hybrid DFT (HSE06) gives As1 Ga2 In3 N4 in R3m, No. 160 a volume of 15.9 Å³ per atom.
HSE06+D3 predicts that SiHF3 in Cmc21 (at 3 GPa) has a volume of 11.9 Å³ per atom.
r²SCAN+D3(BJ) predicts that Al3 La2 Sn1 in Pmm2, No. 25 has a volume of 25.8 Å³ per atom.
DFT (PBEsol) gives AgMn2GaSe4 in I-42m (remark: not the ground state) a volume of 24.2 Å³ per atom.
DFT (LDA) predicts that Ca1 Mg1 Se2 in P4/mmm, No. 123 has a volume of 22.2 Å³ per atom.
DFT (PBEsol) predicts that Ge4Sn3C in Pm has a volume of 23.7 Å³ per atom.
hybrid DFT (HSE06) predicts that FeGa2Si in P63/mmc (-1.2% biaxial strain in the (0001) plane) has a volume of 13.1 Å³ per atom.
LAK gives N1 P1 S2 Y4 in P2/m, No. 10 a volume of 20.6 Å³ per atom.
Measurements on unstrained MgMoN2 (P63/mmc) find a volume of 9.68 Å³/atom (298 K, diffraction). DFT (r2SCAN) predicts that MgMoN2 in P63/mmc (+2% uniaxial strain along [0001]) has a volume of 9.8 Å³ per atom.
BEEF-vdW gives As2 Ca1 N4 in Cc, No. 9 a volume of 14.4 Å³ per atom.
In experiments on unstrained O4 Pb3 (P42/mbc), the volume is 18.20 Å³/atom (293 K, diffraction). DFT (LDA) predicts that O4 Pb3 in Pbam, No. 55 (+1.5% axial strain in the [010] direction) has a volume of 15.9 Å³ per atom.
DFT (r2SCAN) gives Pd1 Pt2 Zn3 Zr3 in P-62m, No. 189 a volume of 17.3 Å³ per atom.
DFT (LDA) gives La1 Pd1 Pt4 in F-43m, No. 216 a volume of 17.4 Å³ per atom.
r²SCAN+SOC gives Hf5CN4 in I4/m (at 6 GPa) a volume of 11.5 Å³ per atom.
Measurements on ZnTe (P63mc) find a volume of 27.59 Å³/atom (diffraction). AM05 gives wurtzite ZnTe a volume of 28.2 Å³ per atom.
Experiment gives unstrained Ag1 P2 (P21/c) a volume of 18.76 Å³/atom (diffraction). DFT (PBEsol) predicts that Ag1 P2 in P2_1/c, No. 14 (+1% isotropic strain within the (100) plane) has a volume of 18.5 Å³ per atom.